Calculated properties

- Pt₅B₂ [C2/c]: DFT-r2SCAN heat of formation -0.2 eV atom⁻¹
- Sr₂MnRh₃Sb₄ [P-4m2]: DFT-r2SCAN V/N 23 Å³/atom
- niobium [P6₃/mmc]: DFT-r2SCAN V/N 19 Å³/atom [expt.: Nb (Im-3m): volume = 18.56 Å³/atom (diffraction)]
- CsCdCmTe₃ [Cmcm]: r2SCAN+rVV10 centre of the filled Cm 5f band with respect to the valence band maximum -3.16 eV, Te 5s PDOS per atom integrated over occupied states 1.8, normalized first moment of the occupied Te 5s projected density of states about the VBM -10.34 eV, Te 5p PDOS per atom integrated over occupied states 4.8, normalized first moment of the occupied Te 5p projected density of states about the VBM -1.68 eV
- double perovskite Cs2NaScCl6 [Fm-3m]: r2SCAN+rVV10 V/N 28 Å³/atom
- TlSrFeCl₅ [C2/c]: r2SCAN+U+rVV10 ⟨μ_spin(Fe)⟩ including induced moments 4 μ_B
- La₃Zn₂Ge₄ [C2/m]: DFT-r2SCAN Vzz at the Zn nucleus -3.35 ×10²¹ V/m², EFG asymmetry (Zn) 0.98, modulus of the zinc nuclear quadrupole coupling e²Qq/h 9.89 MHz, highest pure quadrupole resonance frequency of zinc 2.62 MHz
- Rb₂HgF₄ [I4/mmm]: DFT-r2SCAN K/G 3.23, longitudinal speed of sound 3.24 km/s, transverse elastic wave velocity vt 1.51 km/s, average speed of sound 1.71 km/s, T_Debye 185 K, amorphous limit of the lattice thermal conductivity 0.46 W m-1 K-1
- Cu₃(SeO₃)₂F₂ [C2/m]: r2SCAN+rVV10 shifted to the HSE06 gap index of refraction at 589 nm for light polarized 44° from the c-axis 1.83, 589 nm refractive index along an indicatrix axis inclined at 25° to a 2.08, index of refraction along b at a wavelength of 589 nm 2.11
- NiCoCl₄ [P2/m]: r2SCAN+U+rVV10 average atomic basin volume of nickel from Bader analysis 10.0 Å3, average atomic basin volume of cobalt from Bader analysis 10.3 Å3, average atomic basin volume of chlorine from Bader analysis 25.6 Å3
- La₄RuGe [C2/c]: DFT-r2SCAN elastic constant C46 1.4 GPa
- NaBaPuCl6 [P-31c]: r2SCAN+rVV10 saturation magnetisation μ_0M_s 0.21 T